According to DFT-PBE, the (10-10) face of Pb2SnSeTe2 (P-3m1) (3.9 Å thick film) has a surface energy per unit area of 0.43 J/m2.
According to PW91, ordered CsTlBr0.5Cl2.5 (I4mm) (remark: doubtful: it includes the strain energy of another functional's geometry) has a ΔE_f of -1.35 eV per atom.
According to PET-MAD-S 1.6 (machine-learned potential), Pt3Ag2 (C2/m) has an arithmetic mean of the Voigt and Reuss shear moduli of 40.34 GPa, an isotropic Young's modulus in the Voigt–Reuss–Hill (VRH) scheme of 111.1 GPa, a VRH Poisson's ratio of 0.377, a polycrystalline longitudinal sound velocity of 3.520 km s⁻¹, a polycrystalline shear wave velocity of 1.563 km s⁻¹ and a θ_D^el of 207.9 K.
At the DFT-HSE06 level, a 2D sheet of ordered GeSe0.75S0.25 shows a calculated largest energy gap near the Fermi level of 1.772 eV and a calculated energy gap between occupied and unoccupied states of 1.772 eV.
In the lab, Ta0.5Nb0.5 (alloy, Im-3m) shows a Debye temperature of 239 K (calorimetric, T³ term of normal-state heat capacity). According to PET-OMAD-S (machine-learned potential), ordered Ta0.5Nb0.5 (Pm-3m) has a θ_D^el of 162.6 K.
At the PBE+D3(BJ) level, a neutral missing selenium atom in ordered GaSe0.5S0.5 (P63mc) (-1.5% biaxial strain in the (0001) plane, 32-atom supercell) shows a calculated largest energy gap near the Fermi level of 0.513 eV and a calculated energy gap between occupied and unoccupied states of 0.513 eV.
According to DFT-PBEsol, PbSiC2 (P-4m2) has a cell length a of 3.363 angstrom and a lattice constant c of 4.852 angstrom.
At the optB86b-vdW level, a neutral Si vacancy in Si2GeSn (P-4m2) (under +2% of biaxial strain in the (001) plane, 32-atom cell, from the pure elements) (remark: doubtful: it includes the strain energy of another functional's geometry) shows a defect formation enthalpy ΔH_f of 1.59 eV.